Simulation summary

[MACE-MPA-0 (machine-learned potential)] Na2SiS3 in Cmc21, #36 (remark: without LO-TO splitting): top optical phonon = 539 cm⁻¹
[r2SCAN meta-GGA] η-Ti3N2 in R-3m (remark: without LO-TO splitting): top optical phonon = 545 cm⁻¹
[PET-OMAD-S (machine-learned potential)] SrCaO2 in R-3m (remark: without LO-TO splitting): top optical phonon = 451 cm⁻¹
[r2SCAN meta-GGA] Al4Cu4Mo3V in I4mm, #107 (remark: without LO-TO splitting): top optical phonon = 320 cm⁻¹
[DFT (PBEsol)] Al3Ru2Mg in P4/mmm, #123 (remark: without LO-TO splitting): top optical phonon = 419 cm⁻¹
[HSE06 hybrid DFT] RhAcH6 in R-3m, #166, -3% biaxial strain in (0001), no Poisson relaxation (remark: without LO-TO splitting): top optical phonon = 2039 cm⁻¹
[r2SCAN meta-GGA] CdHgC4N4S4 in I-4, #82, uniaxially strained by -3% along [100] (remark: without LO-TO splitting): top optical phonon = 2205 cm⁻¹ [experimental value: unstrained CdHgC4N4S4 (I-4): highest zone-centre phonon 2120 cm⁻¹ (FTIR absorption)]
[DFT (PBEsol)] roquesite (InCuS2) (remark: without LO-TO splitting): top optical phonon = 319 cm⁻¹ [experimental value: highest zone-centre phonon 328 cm⁻¹ (infrared spectroscopy)]
[DFT (PBEsol)] W2Ti2N3 in I4/mmm, #139 (remark: without LO-TO splitting): top optical phonon = 708 cm⁻¹
[DFT (PBEsol)] Ag3LiY2Ba2 in I4mm, #107, uniaxial [001] strain of -1.5%, laterally clamped (remark: without LO-TO splitting): top optical phonon = 299 cm⁻¹
[rVV10] MoSnS4 in Cm, #8 (remark: without LO-TO splitting): top optical phonon = 358 cm⁻¹
[r2SCAN+D3(BJ)] PtZrSe2Te2 in P3m1, #156, uniaxially strained by +0.75% along [11-20] (remark: without LO-TO splitting): top optical phonon = 241 cm⁻¹
[DFT (PBEsol)] PbHfO4 in P-421m, #113 (remark: without LO-TO splitting): top optical phonon = 733 cm⁻¹
[MACE-MPA-0 (machine-learned potential)] InAgMg2S4 in I-42m, #121 (remark: without LO-TO splitting): top optical phonon = 313 cm⁻¹
[HSE06 hybrid DFT] AlCo2Ge2 in P-3m1, #164, (0001) biaxial strain, ε = +1% (remark: without LO-TO splitting): top optical phonon = 344 cm⁻¹
[HSE06 hybrid DFT] AgPtTi in P4/nmm, #129 (remark: without LO-TO splitting): top optical phonon = 270 cm⁻¹
[r2SCAN+D3(BJ)-ATM] InBaO6I in P312, #149 (remark: without LO-TO splitting): top optical phonon = 697 cm⁻¹
[r2SCAN meta-GGA] CdS in P42/mnm, #136, uniaxially strained by -2.4% along [110] (remark: without LO-TO splitting): top optical phonon = 315 cm⁻¹ [experimental value: CdS (F-43m): highest zone-centre phonon 246 cm⁻¹ (film, 4.1 nm, 100 K, in situ resonant Raman)]
[DFT (PBEsol)] SnSe2 in I4/mcm, #140 (remark: without LO-TO splitting): top optical phonon = 247 cm⁻¹
[r2SCAN meta-GGA] IrZr5 in Cmmm, #65 (remark: without LO-TO splitting): top optical phonon = 198 cm⁻¹
[SevenNet-0 (machine-learned potential)] KCsAs2O4 in C2, #5 (remark: without LO-TO splitting): top optical phonon = 670 cm⁻¹
[GFN1-xTB (tight binding)] ordered BeSe0.5Te0.5 in I-42d, #122 (remark: without LO-TO splitting): top optical phonon = 663 cm⁻¹
[DFT (PBEsol)] Zn2Cd2MgS5 in Imm2, #44, +1% biaxial strain in (001), no Poisson relaxation (remark: without LO-TO splitting): top optical phonon = 373 cm⁻¹
[HSE06 hybrid DFT] PtVTa2 in P4/mmm, #123 (remark: without LO-TO splitting): top optical phonon = 284 cm⁻¹
[PET-MAD-S 1.6 (machine-learned potential)] BiSnCu4 in F-43m, #216 (remark: without LO-TO splitting): top optical phonon = 216 cm⁻¹
[PET-OMat-S (machine-learned potential)] In5AuS4Se4 in P-42m, #111 (remark: without LO-TO splitting): top optical phonon = 301 cm⁻¹
[PET-MAD-S 1.6 (machine-learned potential)] NbTiCN in P-3m1, #164 (remark: without LO-TO splitting): top optical phonon = 682 cm⁻¹
[DFT (PBEsol)] CoMn3 in Pm-3m, #221 (remark: doubtful; without LO-TO splitting): top optical phonon = 229 cm⁻¹
[PET-OMAD-S (machine-learned potential)] GaCuMg2Te4 in I-42m, #121 (remark: without LO-TO splitting): top optical phonon = 269 cm⁻¹
[SG4] pyrite-type PdSe2, under 4 GPa pressure (remark: without LO-TO splitting): top optical phonon = 212 cm⁻¹ [experimental value: PdSe2 (orthorhombic puckered pentagonal layered, Pbca) at ambient pressure: highest zone-centre phonon 271.5 cm⁻¹ (300 K, Raman)]
[SevenNet-0 (machine-learned potential)] W2NbZrC2 in Pm, #6 (remark: without LO-TO splitting): top optical phonon = 628 cm⁻¹
[DFT-LDA] B2Cl3I3 in P-6, at 1 GPa (remark: without LO-TO splitting): top optical phonon = 929 cm⁻¹